Computed values

- FeRhPd2 (#99): r2SCAN meta-GGA net magnetic moment μ 1.2 μ_B/atom
- V5W4Mn (#123): r2SCAN meta-GGA net magnetic moment μ 0.0 μ_B/atom
- TaVMn4 (#216): r2SCAN meta-GGA net magnetic moment μ 0.0 μ_B/atom
- copper(II) gallate (#141): r2SCAN meta-GGA net magnetic moment μ 0.0 μ_B/atom
- CsCdZnF6 (Imma): r2SCAN meta-GGA net magnetic moment μ 0.1 μ_B/atom
- Co7Pd (#187): r2SCAN meta-GGA net magnetic moment μ 1.6 μ_B/atom
- CdNiF4 (#65): r2SCAN+U net magnetic moment μ 0.0 μ_B/atom
- calcium chromate(V) (#5): r2SCAN+U net magnetic moment μ 0.2 μ_B/atom
- Cs3Sc2USe6 (#12): r2SCAN+rVV10 net magnetic moment μ 0.0 μ_B/atom
- Sr2RhIr2 (#71): r2SCAN meta-GGA net magnetic moment μ 0.0 μ_B/atom
- LiCePa2Se4 (#10): r2SCAN meta-GGA net magnetic moment μ 0.3 μ_B/atom
- Sr3Ni2Zn2P4 (#164): r2SCAN meta-GGA net magnetic moment μ 0.0 μ_B/atom
- Fe2OBr2 (#70): r2SCAN+U net magnetic moment μ 0.0 μ_B/atom
- Sr3Mn2PuO9 (#164): r2SCAN+U net magnetic moment μ 0.0 μ_B/atom
- LaAcCuO4 (#107): r2SCAN meta-GGA net magnetic moment μ 0.0 μ_B/atom
- La4Ag3Sn (#139): r2SCAN meta-GGA net magnetic moment μ 0.1 μ_B/atom
- NiV2Te5 (#63): r2SCAN+rVV10 net magnetic moment μ 0.0 μ_B/atom
- NaAmS2 (#166): r2SCAN meta-GGA net magnetic moment μ 1.5 μ_B/atom
- NaPaBrCl4 (#12): r2SCAN+rVV10 net magnetic moment μ 0.0 μ_B/atom
- Sr2PtAlO6 (#2): r2SCAN meta-GGA net magnetic moment μ 0.0 μ_B/atom
- KPuGeO5 (#15): r2SCAN meta-GGA net magnetic moment μ 0.4 μ_B/atom
- ScMgNiIr (#216): r2SCAN meta-GGA net magnetic moment μ 0.0 μ_B/atom
- Ti3Mn2Si3 (#63): r2SCAN meta-GGA net magnetic moment μ 0.0 μ_B/atom
- Cu2NiGaS4 (I-42m): r2SCAN meta-GGA net magnetic moment μ 0.0 μ_B/atom
- Y2MnZnC (#123): r2SCAN meta-GGA net magnetic moment μ 0.0 μ_B/atom
- dicesium neptunyl tetrachloride (#12): r2SCAN+rVV10 net magnetic moment μ 0.1 μ_B/atom
- Ba4Re2O9(BO3) (#8): r2SCAN meta-GGA net magnetic moment μ 0.0 μ_B/atom
- melanothallite (Cu2OCl2): r2SCAN meta-GGA net magnetic moment μ 0.0 μ_B/atom
- YZrCo2Zn (#44): r2SCAN meta-GGA net magnetic moment μ 0.0 μ_B/atom
- Li2CoCl4 (#10): r2SCAN+U net magnetic moment μ 0.0 μ_B/atom [measured: Li2CoCl4 (Cmmm): saturation moment per atom 0.34 μB (powder, in a saturating field, 2.5 K, SQUID magnetisation at 70 kOe)]
- FeNiCu2 (#160): r2SCAN meta-GGA net magnetic moment μ 0.0 μ_B/atom
- Co5Ni6Pd (#65): r2SCAN meta-GGA net magnetic moment μ 1.2 μ_B/atom